DFT results

| crystal | space group | case | method | remark | calculated VBM–CBM gap [eV] | measured |
|---|---|---|---|---|---|---|
| Zn3S2Se | Cmc21 | - | DFT-HSE06 | - | 3.00 | - |
| SiTeS4 | P2/m | - | HSE06+D3(BJ) | - | 0.69 | - |
| Hf$_2$N$_2$Se | P6$_3$/mmc | biaxially strained by +1.5% in the (0001) plane, cell otherwise fixed | LMBJ | - | 1.53 | - |
| ZnCdH$_2$O$_2$F$_2$ | Pm | - | DFT-r2SCAN | - | 2.84 | - |
| Ag2Li2ZrO4 | C2/m | - | r2SCAN+D3(BJ)-ATM | - | 1.32 | - |
| AlN | Fm-3m | uniaxial strain ∥ [111]: -0.8% | WC | - | 4.62 | unstrained AlN (hexagonal, P63mc): band gap 6.28 eV (0 K) |
| Nb$_4$Si$_3$GeS$_4$ | I-42m | - | MVS | - | 0.00 | - |
| post-perovskite MgGeO3 | Cmcm | - | DFT-HSE06 | - | 4.71 | MgGeO3 (Pbca): optical gap 5.68 eV (polycrystal, 295 K, diffuse reflectance) |
| Zn2SSe | I-42d | -1% biaxial strain in the (110) plane | DFT-HSE06 | - | 2.78 | - |
| TaIrSi | F-43m | - | GW (G0W0@PBEsol) | - | 1.12 | - |
| Rb$_2$PbO$_3$ | Cmc2$_1$ | - | TPSSh | - | 2.42 | - |
| L12 Pt$_3$Ni | - | [110], [001] shear strain component = +2.25% | DFT-HSE06 | - | 0.00 | - |
| TiSn$_2$Se$_6$ | C2/m | - | DFT-r2SCAN | doubtful: the gap is so narrow that the bands may be crossed or inverted | 0.04 | - |
| BaCu$_4$As$_2$ | Cmmm | biaxially strained by +2.4% in the (100) plane, cell otherwise fixed | HSE12s+SOC | - | 0.00 | - |
| Pt$_3$S$_4$Se$_2$ | C2/m | - | HISS | - | 1.06 | - |
| ordered AlSb$_{0.25}$As$_{0.75}$ | Pm-3m | - | DFT-HSE06 | - | 0.00 | - |
| BaRh$_2$B$_2$ | I4/mmm | - | DFT-HSE06 | - | 0.00 | - |
| LaTiCu$_2$Ga | I-4m2 | - | HISS | doubtful: it relaxed to a cell whose proportions differ from the given one's by over 8% | 0.00 | - |
| ScW5 | Cmmm | - | rSCAN | - | 0.00 | - |
| Co$_2$NbSi$_2$ | I4/mmm | biaxially strained by +2.4% in the (100) plane, cell otherwise fixed | BLYP | - | 0.00 | - |
| InAlP2 | P-4m2 | +3% biaxial strain in the (001) plane, other dimensions held | AM05 | - | 1.34 | Al0.5In0.5P (alloy, F-43m): smallest direct gap 2.69 eV (film, 5 K) |
| delafossite AgInO$_2$ | - | - | DFT-PBEsol | - | 0.26 | band gap 1.92 eV (α, delafossite) |
| Ag$_2$SnSe$_2$Te | Cmc2$_1$ | - | r2SCANh | - | 0.85 | - |
| MgPdF6 | Fm-3m | - | evGW0@PBEsol | - | 5.98 | - |